Simulation summary

| crystal | symmetry | system | observed | theory | remark | result |
|---|---|---|---|---|---|---|
| cinnabar-type HgSe | - | +3% isotropic strain within the (11-20) plane | unstrained HgSe (F-43m): band gap = 0.0 eV (zero-gap material) | PBEsol+D3(BJ) | - | calculated band gap 0.39 eV |
| Ag<sub>3</sub>ScAs<sub>2</sub>O<sub>8</sub> | C2/m | 2 GPa | - | HSE06 hybrid DFT | doubtful: two programs disagree under PBEsol | calculated band gap 2.72 eV |
| Zr3In | Pm-3n | - | Zr3In (Pm-3m): volume = 22.18 Å³/atom (diffraction) | PET-OMAD-S (machine-learned potential) | - | volume 21.6 Å³/atom |
| TaW2 | Fd-3m | - | - | AM05 | - | formation energy 0.08 eV/atom |
| Cu3Sn | P63/mmc | - | Cu3Sn (Cmcm): volume = 14.29 Å³/atom (293 K, diffraction) | PET-MAD-S 1.6 (machine-learned potential) | - | volume 14.1 Å³/atom |
| ordered Mg<sub>0.5</sub>Cd<sub>0.5</sub>O | R3m | +2.4% isotropic strain within the (0001) plane | - | DFT (PBEsol) | without LO-TO splitting | highest zone-center phonon frequency 533 cm-1 |
| Al<sub>4</sub>CdAs<sub>4</sub>Te | R3m | - | - | r2SCAN meta-GGA | - | density 4.324 g/cm³; mean distance to the nearest neighbour 2.499 Å; lattice constant a 4.090 Å; lattice constant c 51.49 Å; mean distance from the As site to its 4 nearest neighbours 2.488 Å |
| ordered Sc<sub>0.5</sub>Al<sub>0.5</sub>N | P4/mmm | -2.4% isotropic strain within the (001) plane | - | DFT (PBEsol) | - | volume 9.6 Å³/atom |
| Li<sub>4</sub>HF<sub>3</sub> | Pm-3m | under +0.75% shear between [110] and [001] | - | r2SCAN+D4 | - | energy relative to the unstrained cell 0.087 meV/atom; shear stress 0.476 GPa |
| PdTi<sub>4</sub> | I4/mmm | - | - | rMS-RPBEl | - | calculated band gap 0.00 eV |
| ZnSn<sub>2</sub>PbSe<sub>3</sub>S | Cm | - | - | HSE06 hybrid DFT | - | formation energy -0.52 eV/atom |
| CuZr<sub>2</sub>Hf | P4/mmm | using the HfZr<sub>2</sub>Ag cell parameters | - | HSE06 hybrid DFT | - | calculated band gap 0.00 eV |